GaAl3N2P2 [P3m1] / sX-LDA / theoretical band gap Eg: 0.00 eV
tetragonal YScIn2N4 [P4/mmm], biaxial ε∥ = +3.6%, (001) plane / optB86b-vdW (remark: without LO-TO splitting) / highest-frequency Γ mode without LO–TO splitting: 537 cm⁻¹
rhombohedral SrCaBi2O6 [R3] / DFT (PBEsol) / static k value: 20.2
rhombohedral SrCu4P2 [R-3m] / PET-OMat-S (machine-learned potential) / elastic stiffness constant C44: 31.50 GPa / isotropic Poisson ratio (VRH): 0.340 / longitudinal sound velocity vl (polycrystalline): 4.683 km/s / transverse sound velocity vt of the polycrystalline aggregate: 2.307 km/s / θD from elastic constants: 307.2 K
rhombohedral Gd2O3 [R-3c] / r2SCANh / theoretical band gap Eg: 5.10 eV; vs observed: Gd2O3 (Ia-3): band gap = 5.4 eV (at an unstated temperature)
trigonal CoNi3Cu2 [P3m1] / hybrid DFT (HSE06) (remark: doubtful) / mean atomic volume: 11.6 Å³ per atom
trigonal HfMo2Si2C5 [P3m1] / DFT (r2SCAN) / softest optical mode frequency at q = 0 (negative if unstable): 37.06 cm⁻¹
tetragonal VPtAl2 [P4/mmm] / hybrid DFT (HSE06) / formation energy: -0.73 eV per atom